Calculated properties

[PBEsol] Mn-Ir compound MnIr3 [Cmcm, #63], +2% biaxial strain in the (001) plane: lattice parameter along the a axis = 5.488 angstrom, lattice parameter b = 9.511 angstrom, c = 4.214 angstrom, volumetric mass density = 19.07 g/cm³, mean NN distance = 2.618 angstrom, d_min(Ir–first shell) = 2.617 angstrom
[PBE] ZrTiN2 [R-3m]: lattice parameter along the a axis = 3.140 angstrom, c = 15.30 angstrom, volumetric mass density = 6.372 g/cm³, mean NN distance = 2.194 angstrom, d_min(Zr–first shell) = 2.264 angstrom, largest Zr–ligand distance in the first coordination shell = 2.264 angstrom
[PBEsol] GeSi5 [I-4m2]: lattice parameter along the a axis = 3.869 angstrom, c = 16.39 angstrom, volumetric mass density = 2.884 g/cm³, mean NN distance = 2.362 angstrom, d_min(Ge–first shell) = 2.388 angstrom, largest Ge–ligand distance in the first coordination shell = 2.388 angstrom
[PBE] N1 Nb1 O1 [I41md, #109], +2% uniaxial strain along [110]: lattice parameter along the a axis = 3.957 angstrom, c = 10.30 angstrom, volumetric mass density = 5.063 g/cm³, mean NN distance = 1.940 angstrom, d_min(Nb–first shell) = 1.918 angstrom, largest Nb–ligand distance in the first coordination shell = 2.085 angstrom
[r2SCAN] Ge2 Sb1 Ta1 [R3m, #160], +1% biaxial strain in the (0001) plane: lattice parameter along the a axis = 3.764 angstrom, c = 20.60 angstrom, volumetric mass density = 8.831 g/cm³, mean NN distance = 2.656 angstrom, d_min(Ge–first shell) = 2.566 angstrom, largest Ge–ligand distance in the first coordination shell = 2.661 angstrom
[PBE] safflorite (cobalt diarsenide) [Pnnm, #58], +2% uniaxial strain along [100]: lattice parameter along the a axis = 5.222 angstrom, lattice parameter b = 5.897 angstrom, c = 3.080 angstrom, volumetric mass density = 7.310 g/cm³, mean NN distance = 2.361 angstrom, d_min(Co–first shell) = 2.361 angstrom; vs experimental value: unstrained CoAs2 (safflorite, orthorhombic, Pnnm): density 7.2 g/cm³ (mineral, specific gravity)
[PBEsol] hexagonal gadolinia [P-3m1, #164]: lattice parameter along the a axis = 3.705 angstrom, c = 5.834 angstrom, volumetric mass density = 8.678 g/cm³, mean NN distance = 2.299 angstrom, shortest interatomic distance involving Gd = 2.229 angstrom; vs experimental value: Gd2O3 (Ia-3): density 7630 kg/m³
[PBEsol] Ag-Ni-Sn compound Ag2NiSn [P4/nmm, #129]: lattice parameter along the a axis = 4.155 angstrom, c = 7.481 angstrom, volumetric mass density = 10.11 g/cm³, mean NN distance = 2.698 angstrom, d_min(Ni–first shell) = 2.600 angstrom, largest Ni–ligand distance in the first coordination shell = 2.938 angstrom
[PBEsol] RuCuAl4 [P4/mmm], -0.75% biaxial strain in the (110) plane: lattice parameter along the a axis = 4.272 angstrom, c = 5.350 angstrom, volumetric mass density = 4.635 g/cm³, mean NN distance = 2.513 angstrom, d_min(Ru–first shell) = 2.510 angstrom, largest Ru–ligand distance in the first coordination shell = 2.675 angstrom
[PBE] Co2Hg3Tl [Fd-3m]: lattice parameter along the a axis = 12.34 angstrom
[r2SCAN] Pb2BiNbO6 [Amm2]: lattice parameter along the a axis = 8.037 angstrom, lattice parameter b = 6.402 angstrom, c = 6.606 angstrom, volumetric mass density = 7.937 g/cm³, mean NN distance = 2.064 angstrom
[PBE] F3 N3 Pb2 Zr2 [Pmmm, #47], at 5 GPa: lattice parameter along the a axis = 4.066 angstrom, lattice parameter b = 4.209 angstrom, c = 8.662 angstrom, volumetric mass density = 7.795 g/cm³, mean NN distance = 2.255 angstrom, d_min(F–first shell) = 2.094 angstrom
[PBEsol] HfV3O8 [Pmmm]: lattice parameter along the a axis = 2.958 angstrom, lattice parameter b = 6.530 angstrom, c = 6.548 angstrom, volumetric mass density = 6.031 g/cm³, mean NN distance = 1.936 angstrom, d_min(V–first shell) = 1.887 angstrom
[LDA] HfTi3O8 (hafnium titanium oxide) [P2/m, #10], -0.5% biaxial strain in the (100) plane: lattice parameter along the a axis = 4.632 angstrom, lattice parameter b = 2.984 angstrom, c = 9.166 angstrom, volumetric mass density = 5.899 g/cm³, mean NN distance = 1.952 angstrom, d_min(O–first shell) = 1.943 angstrom
[PBE] PbGe7 (lead germanide) [P3m1, #156], -1% uniaxial strain along [0001]: lattice parameter along the a axis = 4.176 angstrom, c = 13.72 angstrom, volumetric mass density = 5.737 g/cm³, mean NN distance = 2.523 angstrom, d_min(Pb–first shell) = 2.666 angstrom, largest Pb–ligand distance in the first coordination shell = 2.734 angstrom
[PBEsol] IrNiGe2 (iridium nickel germanide) [Pmn21, #31], -1% biaxial strain in the (001) plane: lattice parameter along the a axis = 3.546 angstrom, lattice parameter b = 5.278 angstrom, c = 6.110 angstrom, volumetric mass density = 11.50 g/cm³, mean NN distance = 2.400 angstrom, d_min(Ge–first shell) = 2.396 angstrom
[PBE] PbZrO2Se [P4/mmm]: lattice parameter along the a axis = 4.177 angstrom, c = 5.529 angstrom, volumetric mass density = 7.049 g/cm³, mean NN distance = 2.397 angstrom
[PBE] Sc5GaN6 (scandium gallium nitride) [C2/m, #12]: lattice parameter along the a axis = 13.87 angstrom, lattice parameter b = 3.174 angstrom, c = 6.314 angstrom, volumetric mass density = 4.642 g/cm³, mean NN distance = 2.226 angstrom, β (conventional cell) = 103.2 degrees
[LDA] In4 S5 Se1 [C2, #5], +1% uniaxial strain along [100]: lattice parameter along the a axis = 11.52 angstrom, lattice parameter b = 6.526 angstrom, c = 7.050 angstrom, volumetric mass density = 5.273 g/cm³, mean NN distance = 2.543 angstrom, d_min(In–first shell) = 2.525 angstrom
[PBE+D3(BJ)] LaOBiS2 [P4/nmm], +1.5% uniaxial strain along [110]: lattice parameter along the a axis = 4.048 angstrom, c = 13.84 angstrom, volumetric mass density = 6.270 g/cm³, mean NN distance = 2.521 angstrom, d_min(S–first shell) = 2.499 angstrom, largest S–ligand distance in the first coordination shell = 2.899 angstrom; vs experimental value: unstrained LaOBiS2 (tetragonal layered, CeOBiS2 type, P4/nmm): a = 4.065, c = 13.861 Å (300 K, synchrotron powder XRD)
[PBEsol] hcp Ag [P63/mmc]: lattice parameter along the a axis = 2.866 angstrom, c = 4.698 angstrom, volumetric mass density = 10.72 g/cm³, mean NN distance = 2.866 angstrom; vs experimental value: a = 2.93, c = 4.79 Å (diffraction); Ag (Fm-3m): density 10.5 g/cm³ (bulk)
[PBE+U] Li2 Mn1 O4 Sb1 [Pmn21, #31]: lattice parameter along the a axis = 7.211 angstrom, lattice parameter b = 5.526 angstrom, c = 5.200 angstrom
[PBEsol] NiAgSi4 (nickel silver silicide) [P4/mmm, #123], -3% biaxial strain in the (001) plane: lattice parameter along the a axis = 3.650 angstrom, c = 6.837 angstrom, volumetric mass density = 5.085 g/cm³, mean NN distance = 2.394 angstrom, d_min(Ag–first shell) = 2.676 angstrom, largest Ag–ligand distance in the first coordination shell = 2.676 angstrom
[PBE] Ho-Co-Cd-Ga compound HoCoCd2Ga3 [P-4m2, #115], +3% biaxial strain in the (001) plane: lattice parameter along the a axis = 4.494 angstrom, c = 6.968 angstrom, volumetric mass density = 7.762 g/cm³, mean NN distance = 2.751 angstrom, d_min(Cd–first shell) = 2.643 angstrom, largest Cd–ligand distance in the first coordination shell = 3.179 angstrom
[r2SCAN] ZrTi3Si4 (zirconium titanium silicide) [P21/m, #11]: lattice parameter along the a axis = 6.648 angstrom, lattice parameter b = 3.676 angstrom, c = 10.17 angstrom, volumetric mass density = 4.637 g/cm³, mean NN distance = 2.503 angstrom, β (conventional cell) = 90.65 degrees
[PBE] Au4MnO4 (gold manganese oxide) [I-42m, #121], +0.75% uniaxial strain along [001]: lattice parameter along the a axis = 8.328 angstrom, c = 4.251 angstrom, volumetric mass density = 10.21 g/cm³, mean NN distance = 1.982 angstrom, d_min(O–first shell) = 1.669 angstrom, largest O–ligand distance in the first coordination shell = 1.669 angstrom
[PBE] Ge2 Ni3 Pd1 Si2 [Pm, #6]: lattice parameter along the a axis = 5.400 angstrom, lattice parameter b = 3.444 angstrom, c = 5.906 angstrom, volumetric mass density = 7.315 g/cm³, mean NN distance = 2.350 angstrom, β (conventional cell) = 90.46 degrees
[rVV10] Ga1 S1 Se1 Tl1 [P-6m2, #187]: lattice parameter along the a axis = 3.926 angstrom, c = 16.27 angstrom, volumetric mass density = 5.886 g/cm³, mean NN distance = 2.590 angstrom, d_min(Ga–first shell) = 2.459 angstrom, largest Ga–ligand distance in the first coordination shell = 2.496 angstrom
[LDA] Li5AgCl6 [C2/m], -1% biaxial strain in the (010) plane: lattice parameter along the a axis = 18.45 angstrom, lattice parameter b = 3.593 angstrom, c = 6.143 angstrom, volumetric mass density = 3.072 g/cm³, mean NN distance = 2.484 angstrom, d_min(Cl–first shell) = 2.456 angstrom
[PBE] CsPbSnCl5 (cesium lead tin chloride) [Fmmm, #69]: lattice parameter along the a axis = 11.56 angstrom, lattice parameter b = 11.62 angstrom, c = 15.52 angstrom, volumetric mass density = 4.053 g/cm³, mean NN distance = 2.847 angstrom
[PBEsol] HfZrTi2S8 [Pm], -1.2% biaxial strain in the (001) plane: lattice parameter along the a axis = 6.319 angstrom, lattice parameter b = 3.606 angstrom, c = 9.942 angstrom, volumetric mass density = 4.786 g/cm³, mean NN distance = 2.457 angstrom, d_min(S–first shell) = 2.389 angstrom
[PBEsol] SnGe9 [Imm2]: lattice parameter along the a axis = 4.081 angstrom, lattice parameter b = 20.41 angstrom, c = 5.770 angstrom, volumetric mass density = 5.338 g/cm³, mean NN distance = 2.477 angstrom